First-principles data

Crystal	Space group	System	Theory	Result	lab value
dyscrasite (Ag₃Sb)	Pmm2, orthorhombic	biaxial ε∥ = +1%, (001) plane	r2SCAN meta-GGA	a-axis length 3.268 Å; b lattice parameter 4.754 Å; unit-cell edge length c 5.107 Å; volumetric mass density 9.321 g/cm^3; nearest-neighbor distance averaged over all atoms 2.927 Å; minimum first-shell coordination distance d_min of Sb 2.962 Å	Ag3Sb (Pmm2): a = 2.979, b = 4.813, c = 5.215 Å (diffraction, on the paper's own axes); unstrained Ag3Sb (dyscrasite, Pmm2): density 9.75 g/cm³ (calculated from X-ray cell)
AlN (aluminium nitride)	-	-	DFT (PBE)	a-axis length 3.129 Å; unit-cell edge length c 5.017 Å; volumetric mass density 3.201 g/cm^3; nearest-neighbor distance averaged over all atoms 1.902 Å; minimum first-shell coordination distance d_min of N 1.902 Å; longest N–neighbour distance in the first coordination sphere 1.914 Å	a = 3.111, c = 4.979 Å (wurtzite), density 3.26 g/cm³ (hexagonal, theoretical)
Sn2Pb3Si3	R3m	-2% biaxial strain in the (0001) plane	DFT (PBE)	a-axis length 4.394 Å; unit-cell edge length c 45.17 Å; volumetric mass density 6.222 g/cm^3; nearest-neighbor distance averaged over all atoms 2.702 Å; minimum first-shell coordination distance d_min of Pb 2.698 Å; longest Pb–neighbour distance in the first coordination sphere 2.963 Å	-
tetragonal ordered Ba₀.₅Sr₀.₅HfO₃	P4/mmm, tetragonal	-	DFT (PBEsol)	a-axis length 5.835 Å; unit-cell edge length c 4.124 Å; volumetric mass density 8.018 g/cm^3; nearest-neighbor distance averaged over all atoms 2.232 Å; minimum first-shell coordination distance d_min of O 2.062 Å; longest O–neighbour distance in the first coordination sphere 2.063 Å	-
rhombohedral ZnBiF₆	R-3, rhombohedral	-	DFT (PBEsol)	a-axis length 5.589 Å; unit-cell edge length c 14.35 Å; volumetric mass density 4.986 g/cm^3; nearest-neighbor distance averaged over all atoms 2.012 Å; minimum first-shell coordination distance d_min of F 1.993 Å; longest F–neighbour distance in the first coordination sphere 2.152 Å	-
monoclinic ordered PbSnS₁.₅Se₀.₅	Pm, monoclinic	-	DFT (PBEsol)	a-axis length 7.185 Å; b lattice parameter 4.147 Å; unit-cell edge length c 7.197 Å; volumetric mass density 6.793 g/cm^3; nearest-neighbor distance averaged over all atoms 2.879 Å; lattice angle β of the conventional cell 109.5 deg	-
Eu2Rh5B4	Fmmm	-	PBE+U	a-axis length 5.550 Å; b lattice parameter 10.07 Å; unit-cell edge length c 11.27 Å	a = 5.492, b = 9.914, c = 11.237 Å (diffraction, on the paper's own axes)
trigonal Ga₂AlN₃	P3m1, trigonal	biaxial ε∥ = -1.5%, (0001) plane	DFT (PBEsol)	a-axis length 3.111 Å; unit-cell edge length c 15.48 Å; volumetric mass density 5.334 g/cm^3; nearest-neighbor distance averaged over all atoms 1.907 Å; minimum first-shell coordination distance d_min of Al 1.892 Å; longest Al–neighbour distance in the first coordination sphere 1.896 Å	-